Calculated properties

1. CoFeNiPd (#99): HSE06 hybrid DFT net magnetization 1.55 Bohr magnetons per atom [experiment: Fe0.25Co0.25Ni0.25Pd0.25 (alloy, Fm-3m): saturation moment per atom 1.478 μB (magnetization isotherm at 50 K)]
2. MnFe2Ge (Fm-3m), (110) surface, 6.0 Å film: r2SCAN meta-GGA net magnetization 1.98 Bohr magnetons per atom
3. As₆Co₆Mn₂Ti (#148): BEEF-vdW net magnetization 0.52 Bohr magnetons per atom
4. Ag2CrO2, (10-10) film, about 10 Å thick, with Cu for the outermost Ag: HSE06 hybrid DFT net magnetization 0.57 Bohr magnetons per atom
5. RuNi3Cu2 (P3m1), (11-20) surface, 5.1 Å film: HSE06 hybrid DFT net magnetization 0.75 Bohr magnetons per atom
6. Ga₅Ir₆Ni, (001)-oriented slab, slab thickness ca. 13 Å, Miller indices {110} referred to the underlying cubic lattice: r2SCAN meta-GGA net magnetization 0.16 Bohr magnetons per atom
7. AgCuF₃ (#62): HISS net magnetization 0.20 Bohr magnetons per atom
8. As₂CaCoRu (#119), (100)-oriented surface, 4.0 Å thin film: r2SCAN meta-GGA net magnetization 0.21 Bohr magnetons per atom
9. SmTlS2 (R-3m): optB86b-vdW+U+SOC net magnetization 1.24 Bohr magnetons per atom
10. MgO₃V (#63): r2SCAN meta-GGA net magnetization 0.20 Bohr magnetons per atom
11. Co₈Rh (#139), (100)-oriented surface, 3.7 Å thin film: HSE06 hybrid DFT net magnetization 1.92 Bohr magnetons per atom
12. InPd₈, (110)-oriented slab, t_film ≈ 12 Å, surface ∥ parent {100}_cubic, outermost Pd → Ni: r2SCAN meta-GGA net magnetization 0.36 Bohr magnetons per atom
13. CoV (#221), (110)-oriented surface, 6.1 Å thin film: r2SCAN meta-GGA (remark: doubtful) net magnetization 0.17 Bohr magnetons per atom
14. Hf₃S₄Se₄V (#6), ultrathin sheet, 1-layer: r2SCAN meta-GGA net magnetization 0.09 Bohr magnetons per atom
15. Ge₂Ir₂Tb, (100)-oriented slab, approx. thickness 8 Å, Pt instead of the outermost Ir: DFT (PBEsol) net magnetization 1.16 Bohr magnetons per atom
16. Ni₃Pt (#194): HSE06 hybrid DFT net magnetization 0.82 Bohr magnetons per atom [experiment: Ni0.75Pt0.25 (alloy): saturation moment per atom 0.44 μB]